{"formula": "ZnCd3SSe2Te", "sg": "Cm", "case": "uniaxial strain ε = +2% along [010]", "xc": "GLLB-SC", "calculated E_gap [eV]": 1.3}
{"formula": "NaIn2GaI4", "sg": "P2/m", "xc": "DFT (r2SCAN)", "minimum first-shell distance around In [Å]": 3.462, "d_max from In to its first coordination shell [Å]": 3.499}
{"formula": "BaMnPF", "sg": "P4/nmm", "xc": "HISS", "remark": "without LO-TO splitting", "highest optical phonon frequency at Γ [cm⁻¹]": 320}
{"formula": "Ba2Mg2SeS3", "sg": "Pmm2", "xc": "DFT (PBEsol)", "bulk modulus B_0 [GPa]": 51}
{"formula": "fergusonite LaNbO4", "sg": "C2/c", "case": "-1% biaxial strain in the (010) plane", "xc": "DFT (PBEsol)", "atomic volume [Å³/atom]": 13, "lab value": "unstrained LaNbO4 (C2/c): volume 13.95 Å³/atom (diffraction)"}
{"formula": "CaYPt2", "sg": "Amm2", "xc": "DFT (PBEsol)", "bulk modulus B_0 [GPa]": 89}
{"formula": "Si2GeC", "sg": "C2/m", "xc": "PET-MAD-S 1.6 (machine-learned potential)", "atomic volume [Å³/atom]": 15}
{"formula": "PtSb2", "sg": "Fm-3m", "xc": "DFT (r2SCAN)", "remark": "without LO-TO splitting", "highest optical phonon frequency at Γ [cm⁻¹]": 127, "lab value": "PtSb2 (Pa-3): highest zone-centre phonon 202 cm⁻¹ (single crystal, 295 K, far-infrared reflectivity)"}
{"formula": "AgNCO", "sg": "P21/m", "case": "uniaxial strain ε = -4.5% along [100]", "xc": "DFT (LDA)", "remark": "doubtful: it relaxed to a cell whose proportions differ from the given one's by over 8%; without LO-TO splitting", "highest optical phonon frequency at Γ [cm⁻¹]": 2285, "lab value": "unstrained AgNCO (P21/m): highest zone-centre phonon 2152 cm⁻¹ (powder, FT-IR absorption)"}
{"formula": "ordered Mg0.5Cd0.5S", "sg": "P-4m2", "xc": "TPSS", "calculated E_gap [eV]": 2.2}
{"formula": "diphosphorus triselenide", "sg": "P-3m1", "xc": "HSE06+D3(BJ)", "E_form [eV/atom]": 0.1}
{"formula": "AgHg2InSe4", "sg": "I-42m", "xc": "SevenNet-l3i5 (machine-learned potential)", "lowest optical phonon frequency at Γ (imaginary shown as negative) [cm⁻¹]": 22.80}
{"formula": "In3AlP3Sb", "sg": "R3m", "xc": "DFT (r2SCAN)", "lowest optical phonon frequency at Γ (imaginary shown as negative) [cm⁻¹]": 59.32}
{"formula": "MgLaAgSi2", "sg": "F222", "xc": "r2SCAN+SOC", "N(E) within ~0.4 eV of E_F [states/eV per atom]": 0.358}
{"formula": "Cd3ZnTe3S", "sg": "Pmm2", "xc": "Stillinger-Weber (force field)", "S-wave velocity of the polycrystalline material [km s⁻¹]": 2.051, "θ_D^el [K]": 219.6}
{"formula": "ZrTaHf2", "sg": "Fm-3m", "xc": "DFT (r2SCAN)", "E_form [eV/atom]": 0.2}